Computed values

crystal & symmetry & system & experiment & functional & result \\
\hline
lutetium polonide & P6$_3$/mmc, #194 & - & - & PBEsol & near-Fermi-level density of states (DOS, window half-width ≈ 0.2 eV) 0.705 states/eV per atom; Voigt–Reuss–Hill shear modulus 26.89 GPa; VRH Young's modulus 69.79 GPa; second-order elastic constant C$_{11}$ 86.59 GPa; second-order elastic constant C$_{12}$ 39.61 GPa; second-order elastic constant C$_{13}$ 42.76 GPa \\
KBaP & F-43m & +2.4% biaxial strain in the (110) plane, other dimensions held & - & rSCAN & effective mass of electrons 0.26 mₑ \\
IrCoAl$_2$ & P4/mmm, #123 & (001) in-plane biaxial strain of +3% & - & r2SCAN & mean atomic volume 13 Å^3/atom \\
ordered W$_{1.5}$Mo$_{0.5}$Si & Fmm2, #42 & +1% strain applied along the [100] axis & - & PBEsol & mean atomic volume 14 Å^3/atom \\
MgZn2O3 & P-3m1 & - & MgZn2O3 (alloy, P63mc): band gap = 3.99 eV (film, optical transmission) & HSEsol & calculated band gap 3.3 eV \\
Co$_3$AgSn$_3$ & Cm, #8 & - & - & BEEF-vdW & near-Fermi-level density of states (DOS, window half-width ≈ 0.2 eV) 0.966 states/eV per atom; spin polarization P close to the Fermi level -28.98 %; largest on-site spin moment 0.937 μB \\
ordered Sn$_{0.5}$Ge$_{0.5}$Se$_{0.125}$S$_{0.125}$Te$_{0.75}$ & Pm, #6 & (001) in-plane biaxial strain of -2% & - & r2SCAN & E$_{strained}$ − E$_{unstrained}$ 5.513 meV atom⁻¹; avg. in-plane stress (+ = tension) -1.491 GPa \\
Zr$_2$VSi$_2$ & P4/mbm, #127 & - & - & PBEsol & near-Fermi-level density of states (DOS, window half-width ≈ 0.2 eV) 0.569 states/eV per atom \\
MnFePtNi$_5$ & Amm2, #38 & +3% strain applied along the [100] axis & - & LDA & magnetic moment 1.2 μB/atom \\
Pd$_3$Si$_4$ & C2/m, #12 & - & - & SevenNet-l3i5 (machine-learned potential) & E$_{form}$ -0.4 eV atom⁻¹ \\
Mn$_2$Fe$_3$Ge & P6$_3$/mmc, #194 & - & - & LDA & magnetic moment 1.9 μB/atom \\
Cs$_2$InSb & P2$_1$/m, #11 & +1% strain applied along the [010] axis & - & HSE06 & calculated E$_g$^dir 0.797 eV; orientationally averaged effective hole mass (harmonic average) 1.281 mₑ; E$_{strained}$ − E$_{unstrained}$ 0.414 meV atom⁻¹; longitudinal stress in uniaxial tension (+) or compression (−) 0.260 GPa \\